DFT results

crystal, symmetry, system, expt., theory, remark, result
ordered Zr₀.₅Ti₀.₅N, "R3̄m, no. 166", "neutral O interstitial, 28-atom supercell, referenced to the pure elements", -, PBE, -, E_f 0.64 eV
H-BLaO₃, "P2₁/m, no. 11", -, "a = 6.348, b = 5.084, c = 4.186 Å (diffraction, on the paper's own axes), density = 5.06 g/cm³ (high-temperature monoclinic, directly measured density)", PBE, -, unit-cell edge length a 4.201 Å; length of lattice vector b 5.122 Å; cell length c 6.436 Å; crystallographic density Dx 5.000 g/cm³; nearest-neighbor distance averaged over all atoms 1.585 Å; lattice angle β of the conventional cell 108.5 degrees
CMo₂N₂Nb, "P6̄m2, no. 187", "neutral C interstitial, 24-atom supercell, referenced to the pure elements", -, PET-OMAD-S (machine-learned potential), -, E_f 5.17 eV
MgZnSe2, R3m, "(11-20) surface, 4.1 Å film", -, r2SCAN, -, valence band maximum below the vacuum level 6.39 eV
Pb₃Se₂Te, "P2₁/m, no. 11", "(0 1 0) slab, slab thickness = 6.6 Å", -, PBEsol, -, EA 4.09 eV
AsGa₄In₂Sb₅, "Pm, no. 6", -, -, r²SCAN+SOC, doubtful, electronic DOS in a window of about ±0.4 eV centered on the Fermi energy 0.043 states/eV per atom
S₃W, "Imma, no. 74", "neutral Li interstitial, S-rich limit, 32-atom supercell", -, RPBE, doubtful: it includes the strain energy of another functional's geometry, E_f -1.54 eV
BiClO₂Sr, "Cmcm, no. 63", "Se substitutional on Cl, 25% Se substitution", -, LDA, -, net magnetic moment of the simulation cell (spin only) 1 μ_B; max. atomic spin moment ms 0.290 μ_B
YNi2P2, I4/mmm, -, -, PBE, doubtful: it includes the strain energy of another functional's geometry, ΔHf -1.02 eV atom⁻¹
MoS₆VW, "Cm, no. 8", "sheet, 1 monolayer", -, vdW-DF-cx, -, E_vac − EF 5.80 eV
cubic CoSe₂, "Pa3̄, no. 205", "Cl substitutional on Se, 12.5% Cl substitution", -, PBE, -, "unit-cell edge length a 5.850 Å; ⟨dNN⟩ (dopant site, 4-fold coordination) 2.527 Å; relative variation of the volume per atom 0.138 %"
GeSiW, "I4mm, no. 107", "Al substitutional on Ge, 11.1% Al substitution", -, AM05, "doubtful: the average over energy may be far from the value at the Fermi level itself, and can even change the other way", electronic DOS in a window of about ±0.4 eV centered on the Fermi energy 0.205 states/eV per atom
Mg3Zn2O5, C2/m, "(100) surface, 17.3 Å film", -, HSE06+D4, -, calculated Eg 0.84 eV
GeSb₂SeTe₃, "R3m, no. 160", "sheet, N = 2 layers", -, HSE06, doubtful, EA 5.21 eV
PtSeTe, "P3m1, no. 156", "Sb substitutional on Te, 25% Sb substitution", -, PBEsol, -, unit-cell edge length a 3.907 Å; cell length c 4.925 Å; relative variation of the volume per atom -0.637 %
CsKPtCl3Br3, R3m, -, -, HSEsol, -, calculated minimum vertical band gap 2.736 eV
L12 Ni3Pt, Pm-3m, -, -, PBE, -, "degree of spin polarisation around EF -55.53 %; max. atomic spin moment ms 0.719 μ_B; mixing enthalpy (reference states: Pt and Ni, both in space group Fm3̄m) -71.89 meV atom⁻¹"
HfMo₂SeTe₇W, "Pm, no. 6", -, -, LDA, -, electronic DOS in a window of about ±0.4 eV centered on the Fermi energy 0.348 states/eV per atom
C54 TiGe2, Fddd, "(100) surface, 6.3 Å film", -, WC, doubtful: it includes the strain energy of another functional's geometry, surface formation energy 1.78 J/m2
C49 TiSi2, Cmcm, "(001) surface, 10.7 Å film", -, PBEsol, -, nearest-neighbor distance averaged over all atoms 2.466 Å; height difference between the highest and lowest nuclei in the film 9.115 Å; shortest interatomic distance 2.369 Å
As₂Li₂Mg₃S, "P4/mmm, no. 123", "P substitutional on S, substituted fraction x = 1/4", -, PBE, -, electronic DOS in a window of about ±0.4 eV centered on the Fermi energy 0.219 states/eV per atom
Ag₂CO₃, "P2₁/m, no. 11", "(0 0 1) slab, slab thickness = 4.9 Å", -, LDA, -, valence band maximum below the vacuum level 6.01 eV
Mo, -, "(110) film, about 9 Å thick, with W for the outermost Mo", -, PBE, -, electronic DOS in a window of about ±0.2 eV centered on the Fermi energy 0.710 states/eV per atom
O₄PtRh, "Cmmm, no. 65", "In substitutional on Rh, substituted fraction x = 1/4", -, PET-MAD-S 1.6 (machine-learned potential), -, substitution energy -1.35 eV